Computed values

| Compound | Space group | System | Method | Remark | Result | lab value |
|---|---|---|---|---|---|---|
| C₂₂H₁₈Cl₂N₂Pd | P-1 | at 2 GPa | rVV10 | - | volume 9.2 Å³ per atom | C22H18Cl2N2Pd (P-1) at ambient pressure: volume 10.53 Å³/atom (200 K, diffraction) |
| GaNbF8 | Amm2 | on the lattice of InNbF8 | DD-RSH-CAM | - | onset of strong absorption (10 per μm) 9.893 eV; reflectance at 589 nm 3.646 %; refractive index at 589 nm 1.472; extinction coefficient at 589 nm 0.000; refractive index at 193 nm 1.543; extinction coefficient at 193 nm 0.000 | - |
| W₂MoSi₂ | P4/mbm | - | hybrid DFT (HSE06) | without LO-TO splitting | highest zone-center phonon 508 cm⁻¹ | - |
| NbPt₂S₄Te₂ | C2/m | in the VPt₂S₄Te₂ lattice | r²SCAN+D3(BJ) | - | density of states within about 0.2 eV of the Fermi level 0.492 states/eV per atom | - |
| W₃ZrS₇Se | - | two-dimensional crystal | SCAN | doubtful | work function 5.96 eV | - |
| ordered InTe₀.₂₅S₀.₇₅ | P2₁ | - | PBEsol+D3(BJ) | - | calculated band gap 1.10 eV | - |
| MoNi₇ | P-6m2 | - | HSE12s | - | lowest optical phonon at the zone centre (negative if imaginary) 87.67 cm⁻¹ | - |
| La₃TiO | Pm-3m | - | DFT (PBEsol) | - | volume 24.4 Å³ per atom | - |